First-principles data

- wurtzite BP (P63mc, hexagonal): PET-MAD-S 1.6 (machine-learned potential) average volume per atom 12 Å³/atom; vs experimental value: BP (F-43m): volume 11.68 Å³/atom (diffraction)